formula  symmetry  case  method  result  observed
GaSb  -  -  GGA-PBEsol  density 5.567 g/cm³; mean distance to the nearest neighbour 2.647 Å; lattice constant a 6.113 Å; mean distance from the Ga site to its 4 nearest neighbours 2.647 Å  density 5.619 g/cm³ (sphalerite), a = 6.095 Å (diamond-like)
LiInF2  P4/mmm, tetragonal  -  GGA-PBE  density 3.863 g/cm³; mean distance to the nearest neighbour 2.495 Å; lattice constant a 3.710 Å; lattice constant c 4.990 Å; mean distance from the In site to its 6 nearest neighbours 2.580 Å  -
HfScB2  Pmc2_1, orthorhombic  -  GGA-PBEsol  density 7.955 g/cm³; mean distance to the nearest neighbour 2.161 Å; lattice constant a 3.191 Å; lattice constant b 4.908 Å; lattice constant c 6.532 Å; mean distance from the Sc site to its 6 nearest neighbours 2.518 Å  -
WC-type MoN  -  -  GGA-PBE  density 8.970 g/cm³; mean distance to the nearest neighbour 2.186 Å; lattice constant a 2.871 Å; lattice constant c 2.851 Å; mean distance from the Mo site to its 6 nearest neighbours 2.186 Å  a = 2.87, c = 2.81 Å (Bh); MoN (hexagonal): density 9.18 g/cm³ (theoretical (full) density)
BaPbHf2O6  Pm, monoclinic  -  GGA-PBEsol  density 9.317 g/cm³; mean distance to the nearest neighbour 2.162 Å; lattice constant a 4.139 Å; lattice constant b 5.849 Å; lattice constant c 5.871 Å; β of the conventional cell 90.34 °  -
Au2In6Sn  P-3m1, trigonal  P-3m1 ordering, 17% unlike pairs  r²SCAN  density 8.577 g/cm³; mean distance to the nearest neighbour 2.884 Å; lattice constant a 4.700 Å; lattice constant c 24.32 Å  -
CsGeFI2  P4/mmm, tetragonal  -  GGA-PBEsol  density 4.920 g/cm³; mean distance to the nearest neighbour 2.835 Å; lattice constant a 6.116 Å; lattice constant c 4.317 Å; mean distance from the F site to its 2 nearest neighbours 2.158 Å  -
Fe6AlPN2  I-42m, tetragonal  -  GGA-PBE  density 6.857 g/cm³; mean distance to the nearest neighbour 1.989 Å; lattice constant a 5.146 Å; lattice constant c 7.700 Å; mean distance from the P site to its 8 nearest neighbours 2.388 Å  -
TiN  -  -1% [001] uniaxial strain  GGA-PBE  density 5.397 g/cm³; mean distance to the nearest neighbour 2.103 Å; shortest distance from N to its first shell of neighbours 2.103 Å; longest distance from N to its first shell of neighbours 2.128 Å; mean transverse strain 0.190 %  unstrained TiN (face-centred cubic, Fm-3m): density 5.43 g/cm³
CoNi2Fe2  I4/mmm, tetragonal  -  GGA-PBE  density 8.397 g/cm³; mean distance to the nearest neighbour 2.433 Å; lattice constant a 2.912 Å; lattice constant c 13.43 Å; mean distance from the Fe site to its 8 nearest neighbours 2.453 Å  -
TlAsF6  R-3, rhombohedral  -  r²SCAN  density 5.386 g/cm³; mean distance to the nearest neighbour 1.896 Å; lattice constant a 7.471 Å; lattice constant c 7.526 Å; mean distance from the Tl site to its 12 nearest neighbours 3.032 Å  a = 7.55 Å (powder XRD)
NbWIr2O8  Pm, monoclinic  -  GGA-PBEsol  density 9.879 g/cm³; mean distance to the nearest neighbour 1.961 Å; lattice constant a 4.736 Å; lattice constant b 3.005 Å; lattice constant c 9.321 Å; β of the conventional cell 90.28 °  -
B-V2O5  C2/c, monoclinic  -  GGA-PBEsol  density 4.261 g/cm³; mean distance to the nearest neighbour 1.702 Å; lattice constant a 11.88 Å; lattice constant b 4.642 Å; lattice constant c 5.294 Å; β of the conventional cell 103.7 °  a = 11.972, b = 4.702, c = 5.325 Å (powder, X-ray diffraction, on the paper's own axes); V2O5 (orthorhombic, Pmmn): density 3.35 g/cm³
Ti3Ag  Pm-3m, cubic  biaxially strained by +1% in the (001) plane  GGA-PBE  density 6.033 g/cm³; mean distance to the nearest neighbour 2.892 Å; shortest distance from Ag to its first shell of neighbours 2.892 Å; longest distance from Ag to its first shell of neighbours 2.926 Å; strain normal to the (001) plane -1.366 %  -
GeO2  I4_1/amd, tetragonal  -  GGA-PBEsol  density 5.508 g/cm³; mean distance to the nearest neighbour 1.878 Å; lattice constant a 3.722 Å; lattice constant c 9.106 Å; mean distance from the Ge site to its 6 nearest neighbours 1.895 Å  GeO2 (phase not stated): density 4.25 g/cm³
InGa3Te4  P3m1, trigonal  -  PBE+D3(BJ)  density 5.581 g/cm³; mean distance to the nearest neighbour 2.627 Å; lattice constant a 4.123 Å; lattice constant c 16.86 Å; mean distance from the Te site to its 3 nearest neighbours 2.726 Å  -
Ag4AsBr  R-3m, rhombohedral  -  GGA-PBEsol  density 7.603 g/cm³; mean distance to the nearest neighbour 2.628 Å; lattice constant a 4.509 Å; lattice constant c 21.82 Å; mean distance from the Br site to its 2 nearest neighbours 2.825 Å  -
SrCaTiSnO6  Pmmm, orthorhombic  -  GGA-PBEsol  density 5.233 g/cm³; mean distance to the nearest neighbour 2.116 Å; lattice constant a 3.968 Å; lattice constant b 5.579 Å; lattice constant c 5.594 Å; mean distance from the Ca site to its 12 nearest neighbours 2.790 Å  -
Mg6SeSTe4  C222, orthorhombic  -  r²SCAN  density 3.508 g/cm³; mean distance to the nearest neighbour 2.649 Å; lattice constant a 6.260 Å; lattice constant b 18.54 Å; lattice constant c 6.259 Å; mean distance from the Mg site to its 4 nearest neighbours 2.703 Å  -
ZrVPd2Si4  P4/mmm, tetragonal  -  GGA-PBEsol  density 6.821 g/cm³; mean distance to the nearest neighbour 2.601 Å; lattice constant a 4.152 Å; lattice constant c 6.599 Å; mean distance from the V site to its 7 nearest neighbours 2.546 Å  -
Ge7C  P3m1  -  GGA-PBE  density 5.142 g/cm³; mean distance to the nearest neighbour 2.309 Å; lattice constant a 3.891 Å; lattice constant c 12.82 Å; mean distance from the C site to its 4 nearest neighbours 2.240 Å  -
Ir4GeSi3  Pmc2_1, orthorhombic  -  GGA-PBEsol  density 13.37 g/cm³; mean distance to the nearest neighbour 2.428 Å; lattice constant a 3.286 Å; lattice constant b 12.59 Å; lattice constant c 5.558 Å; mean distance from the Ir site to its 10 nearest neighbours 2.666 Å  -
ZrRe2O8  P-3m1, trigonal  -  PBE+D3(BJ)  density 5.342 g/cm³; lattice constant a 5.904 Å; lattice constant c 6.092 Å  -
GeTiO3  R-3, rhombohedral  -  GGA-PBEsol  density 3.994 g/cm³; mean distance to the nearest neighbour 1.913 Å; lattice constant a 4.980 Å; lattice constant c 19.57 Å; mean distance from the Ge site to its 6 nearest neighbours 2.690 Å  -